Computed values

Task: estimate the r2SCAN result for rhombohedral HfOF2 (R-3m, rhombohedral).
Answer: net magnetic moment μ 0.00 Bohr magnetons per atom

Q: What does PBEsol, fully quasi-harmonic give for rhombohedral palladium mercury thallium selenide Pd3HgTlSe2 (R-3m, rhombohedral)?
A: The direction-averaged CLTE (PBEsol, full QHA, T = 300 K) is 19.0 10⁻⁶/K.

Q: What does r2SCAN give for tetragonal scandium palladium hydride ScPd3H2 (I4/mmm, tetragonal)?
A: The ρ is 8.88 g/cm3, the energy relative to competing phases is 50 meV atom⁻¹, the cohesion energy is 4.06 eV per atom and the electronic DOS g(EF) is 0.19 per eV per atom.

Q: What does r2SCAN+D4 give for orthorhombic TaIBr3 (Immm, orthorhombic)?
A: The formation energy is -0.93 eV per atom.

Task: estimate the r2SCAN result for orthorhombic LiCm2HO3 (Immm, orthorhombic).
Answer: formation energy -2.64 eV per atom

Task: estimate the HSE06 result for trigonal MgSb2O6 (P-31m, trigonal).
Answer: calculated minimum vertical gap between the valence and conduction bands 4.33 eV
In the lab, MgSb2O6 (P42/mnm) shows an optical gap of 4.05 eV (the middle of three measurements from 3.86 to 4.3 eV, at an unstated temperature).

Q: What does r2SCAN+rVV10 give for rhombohedral tin iridium telluride Sn3Ir2Te3 (R-3, rhombohedral) (no spin)?
A: The ρ is 9.03 g/cm3 and the cohesion energy is 4.55 eV per atom.

Task: estimate the HSE06 result for CsGaO2 (I-42d).
Answer: calculated minimum vertical gap between the valence and conduction bands 4.95 eV

Q: What does r2SCAN give for tetragonal NiGeSi2P4 (I-42m, tetragonal)?
A: The formation energy is -0.24 eV per atom.

Q: What does r2SCAN+D4 give for trigonal lithium niobium iodide LiNb3I8 (P3m1, trigonal)?
A: The ρ is 5.61 g/cm3 and the energy relative to competing phases is 28 meV atom⁻¹.

Task: estimate the r2SCAN+rVV10 result for hexagonal rubidium mercury sulfide Rb6HgS4 (P63mc, hexagonal).
Answer: total (electronic + ionic) dielectric constant 7.5

Q: What does r2SCAN give for MgCo3SiB (P-62m)?
A: The ρ is 6.44 g/cm3 and the cohesion energy is 4.75 eV per atom.

Task: estimate the r2SCAN+rVV10 result for rhombohedral Hg3ZrTe2Br6 (R-3m, rhombohedral).
Answer: formation energy -0.92 eV per atom

Q: What does r2SCAN+rVV10 give for orthorhombic thallium mercury bromide TlHgBr3 (Pnma, orthorhombic)?
A: The total (electronic + ionic) dielectric constant is 20.7.

Task: estimate the r2SCAN result for LuRu2In (Fm-3m).
Answer: volume per atom 17.3 Å³ per atom

Task: estimate the r2SCAN result for hexagonal intermetallic LaPdSn (P63mc, hexagonal).
Answer: ρ 7.81 g/cm3, energy relative to competing phases 67 meV atom⁻¹, cohesion energy 4.68 eV per atom and electronic DOS g(EF) 1.02 per eV per atom

Task: estimate the PBE result for tetragonal cesium bismuth titanium oxide CsBiTi2O6 (P4/mmm, tetragonal).
Answer: volume per atom 16.5 Å³ per atom

Task: estimate the PBEsol result for rhombohedral scandium selenide Sc2Se3 (R-3, rhombohedral).
Answer: total (electronic + ionic) dielectric constant 23.9

Task: estimate the r2SCAN+D4 result for tetragonal HoOBr (P4/nmm, tetragonal).
Answer: ρ 7.17 g/cm3 and energy relative to competing phases -100 meV atom⁻¹

Task: estimate the r2SCAN with spin-orbit coupling result for Sr2Ga3SnH3 (P3m1).
Answer: valley splitting at the valence band maximum (r2SCAN) 0.000 meV

Q: What does anisotropic Eliashberg theory in PBEsol give for tetragonal intermetallic Ti2TcAg (P4/mmm, tetragonal)?
A: The superconducting transition temperature from anisotropic Eliashberg theory is 2.1 K.

Q: What does r2SCAN with spin-orbit coupling give for monoclinic WSeBr4 (Cc, monoclinic)?
A: The valence-band-edge spin splitting calculated with r²SCAN is 86 meV, the r2SCAN spin splitting at the conduction band minimum is 91 meV, the CBM Rashba splitting parameter calculated with r²SCAN is 0.37 eV Å, the fraction of the CBM spin texture along a single axis (r2SCAN) is 100 % and the overall weight of one spin axis in the CB-edge spin texture with the r2SCAN meta-GGA is 94 %.

Q: What does r2SCAN, for the best-conducting or the mean polarisation give for trigonal lithium aluminum nitride Li8AlN (P3m1, trigonal) (wavelength: 800, thickness: 10)?
A: The lowest plasmon energy for the most conductive or the average polarisation is 5.44 eV.

Task: estimate the r2SCAN+rVV10 result for rhombohedral K3SbBr6 (R-3, rhombohedral).
Answer: net magnetic moment μ 0.00 Bohr magnetons per atom